monoclinic ZnSbN (Cm) was studied in rVV10, where its unit-cell edge length a equals 8.020 Å, its b-axis length equals 3.337 Å and its lattice constant c equals 10.96 Å.

A chlorine-for-selenium substitution (site 2 of 9) in a sheet of HfSn4SSe9 (1 in every 18 substituted) was studied in r2SCAN, where its unit-cell edge length a equals 3.784 Å, its b-axis length equals 16.89 Å, its thickness excluding van der Waals radii equals 3.486 Å, its average nearest-neighbor distance at the 3-coordinate dopant site equals 2.813 Å and its change in the in-plane area per atom equals 0.867 %.

Within r2SCAN, an iron-for-nickel substitution in tetragonal Ni4Cu5 (I4/mmm) (1 in every 12 substituted) is found to have a unit-cell edge length a of 7.496 Å, a lattice constant c of 3.539 Å, an average nearest-neighbor distance at the 12-coordinate dopant site of 2.497 Å and a per-atom volume change ΔV/V_0 of 0.545 %.

rhombohedral InCoF6 (R-3) was studied in r2SCAN, where its unit-cell edge length a equals 5.101 Å and its lattice constant c equals 13.91 Å.

Within r2SCAN, a silicon-for-germanium substitution in monoclinic Cu2HgGeSe3Te (Cm) (1 in every 4 substituted) is found to have a unit-cell edge length a of 8.340 Å, a b-axis length of 8.313 Å, a lattice constant c of 6.956 Å, an average nearest-neighbor distance at the 4-coordinate dopant site of 2.375 Å and a per-atom volume change ΔV/V_0 of -0.675 %.

rhombohedral PbSnTe2 (R3m) was studied in HSE06, where its unit-cell edge length a equals 4.446 Å, its lattice constant c equals 24.45 Å, its ρ_calc equals 6.917 g/cm³, its average nearest-neighbour interatomic distance equals 3.064 Å and its closest atom–atom distance equals 3.031 Å.

A palladium-for-tin substitution in fluorite-type PtSn2 (Fm-3m) (1 in every 16 substituted) was studied in r2SCAN, where its unit-cell edge length a equals 6.441 Å, its average nearest-neighbor distance at the 4-coordinate dopant site equals 2.893 Å and its per-atom volume change ΔV/V_0 equals -2.039 %.

Within r2SCAN, trigonal ScIn5N6 (P31m) is found to have a unit-cell edge length a of 6.138 Å and a lattice constant c of 5.679 Å.

monoclinic Nb10C7 (C2/m) was studied in PBEsol, where its unit-cell edge length a equals 5.425 Å, its b-axis length equals 15.53 Å, its lattice constant c equals 5.439 Å, its ρ_calc equals 7.793 g/cm³, its average nearest-neighbour interatomic distance equals 2.139 Å and its conventional-cell β equals 109.6 degrees.

Within r2SCAN, triclinic Hf4Zr3C2N5 (P1) is found to have a unit-cell edge length a of 3.247 Å, a b-axis length of 3.248 Å and a lattice constant c of 18.60 Å.

Within r2SCAN+D3(BJ), HfTiSe3Te (Pm) is found to have a unit-cell edge length a of 6.350 Å, a b-axis length of 3.699 Å and a lattice constant c of 6.427 Å.

Within r2SCAN, a bismuth-for-platinum substitution in half-Heusler TiPtGe (12.5% Bi substitution) is found to have a unit-cell edge length a of 6.063 Å, an average nearest-neighbor distance at the 8-coordinate dopant site of 2.895 Å and a per-atom volume change ΔV/V_0 of 5.978 %.

triclinic ordered TiTa0.5Nb1.5 (P-1) was studied in r2SCAN, where its unit-cell edge length a equals 5.390 Å, its b-axis length equals 5.733 Å, its lattice constant c equals 7.325 Å, its ρ_calc equals 8.690 g/cm³, its average nearest-neighbour interatomic distance equals 2.788 Å and its closest atom–atom distance equals 2.749 Å.

Experimentally, IrO2 (P42/mnm) has a = 4.49, c = 3.14 Å (rutile) and a density of 11.66 g/cm³ (tetragonal). Within r2SCAN, tetragonal IrO2 (P4_2/mnm) is found to have a unit-cell edge length a of 4.507 Å, a lattice constant c of 3.178 Å, a ρ_calc of 11.54 g/cm³, an average nearest-neighbour interatomic distance of 1.968 Å and an avg. distance from Ir to its 6 NNs of 1.991 Å.

Within r2SCAN, orthorhombic Sr2HfTe4 (Pbam) is found to have a unit-cell edge length a of 8.241 Å, a b-axis length of 13.49 Å and a lattice constant c of 4.447 Å.

Within r2SCAN, a lead-for-cadmium substitution in tetragonal ordered Cd0.5Hg0.5Te (I-42d) (1 in every 8 substituted) is found to have a unit-cell edge length a of 6.643 Å, a lattice constant c of 13.12 Å, an average nearest-neighbor distance at the 4-coordinate dopant site of 3.088 Å and a per-atom volume change ΔV/V_0 of 2.136 %.

A phosphorus-for-nitrogen substitution in trigonal Y2CN2O2 (P-3m1) (1 in every 18 substituted) was studied in r2SCAN, where its unit-cell edge length a equals 3.724 Å, its lattice constant c equals 8.252 Å, its avg. dopant–NN distance equals 1.605 Å and its per-atom volume change ΔV/V_0 equals 1.757 %.

A germanium-for-phosphorus substitution in monoclinic ordered AlP0.2Sb0.8 (Cm) (1 in every 5 substituted) was studied in r2SCAN, where its unit-cell edge length a equals 7.378 Å, its b-axis length equals 21.45 Å, its lattice constant c equals 4.253 Å, its average nearest-neighbor distance at the 4-coordinate dopant site equals 2.474 Å and its per-atom volume change ΔV/V_0 equals 0.506 %.

A niobium-for-zirconium substitution (3-fold site) in trigonal ZrMoCN (P3) (1 in every 9 substituted) was studied in r2SCAN, where its unit-cell edge length a equals 5.337 Å, its lattice constant c equals 5.891 Å, its average nearest-neighbor distance at the 3-coordinate dopant site equals 2.117 Å and its per-atom volume change ΔV/V_0 equals -0.694 %.

Within r2SCAN, Cd substituting for Ca in SrCa2Zn2 (P4/mbm) (12.5% Cd) is found to have a unit-cell edge length a of 8.001 Å, a lattice constant c of 4.716 Å, an average nearest-neighbor distance at the 11-coordinate dopant site of 3.359 Å and a per-atom volume change ΔV/V_0 of -1.539 %.

Within r2SCAN, trigonal RaMnTeO6 (P312) is found to have a unit-cell edge length a of 5.123 Å and a lattice constant c of 6.006 Å.

tetragonal Ta2MoZn (P4/mmm) was studied in r2SCAN, where its unit-cell edge length a equals 3.273 Å and its lattice constant c equals 6.094 Å.

Within r2SCAN, tetragonal VPd7 (I4/mmm) is found to have a unit-cell edge length a of 3.905 Å, a lattice constant c of 15.33 Å, a ρ_calc of 11.31 g/cm³, an average nearest-neighbour interatomic distance of 2.694 Å and a closest atom–atom distance of 2.671 Å.

orthorhombic ordered Ba0.25Sr0.75S (Cmmm) was studied in r2SCAN, where its unit-cell edge length a equals 8.694 Å, its b-axis length equals 12.29 Å and its lattice constant c equals 4.341 Å.

triclinic H3CdSI3 (P1) was studied in HSE06+D3, where its unit-cell edge length a equals 4.654 Å, its b-axis length equals 7.278 Å, its lattice constant c equals 7.361 Å, its ρ_calc equals 3.607 g/cm³, its average nearest-neighbour interatomic distance equals 2.019 Å and its mean interlayer distance equals 5.715 Å.

Within r2SCAN, a calcium-for-silver substitution (site 4 of 4) in monoclinic Ag4CdGe2S7 (Cc) (1 in every 8 substituted) is found to have a unit-cell edge length a of 17.90 Å, a b-axis length of 7.004 Å, a lattice constant c of 10.48 Å, an average nearest-neighbor distance at the 4-coordinate dopant site of 2.799 Å and a per-atom volume change ΔV/V_0 of 3.059 %.

Within r2SCAN, a bromine-for-sulfur substitution in tetragonal BeCd3S4 (I-42m) (12.5% Br substitution) is found to have a unit-cell edge length a of 5.755 Å, a lattice constant c of 11.24 Å, an avg. dopant–NN distance of 2.500 Å and a per-atom volume change ΔV/V_0 of 5.448 %.

trigonal Sc2Ir3Zn (P-3m1) was studied in r2SCAN, where its unit-cell edge length a equals 4.458 Å, its lattice constant c equals 5.397 Å, its ρ_calc equals 13.09 g/cm³, its average nearest-neighbour interatomic distance equals 2.664 Å and its closest atom–atom distance equals 2.646 Å.

A phosphorus-for-oxygen substitution in rhombohedral CsRbSn2O3 (R-3m) (1 in every 12 substituted) was studied in r2SCAN, where its unit-cell edge length a equals 6.285 Å, its lattice constant c equals 16.26 Å, its average nearest-neighbor distance at the 2-coordinate dopant site equals 2.480 Å and its per-atom volume change ΔV/V_0 equals 6.229 %.

A tin-for-antimony substitution in tetragonal Ga2AlPSb2 (I-4m2) (1 in every 10 substituted) was studied in r2SCAN, where its unit-cell edge length a equals 4.168 Å, its lattice constant c equals 17.98 Å, its average nearest-neighbor distance at the 4-coordinate dopant site equals 2.606 Å and its per-atom volume change ΔV/V_0 equals 0.169 %.

As measured, ScP (Fm-3m) has a = 5.312 Å (X-ray diffraction). Within r2SCAN, rock salt ScP (Fm-3m) is found to have a unit-cell edge length a of 5.318 Å.

Within r2SCAN, monoclinic TiGe3O8 (P2/m) is found to have a unit-cell edge length a of 4.467 Å, a b-axis length of 2.883 Å and a lattice constant c of 8.938 Å.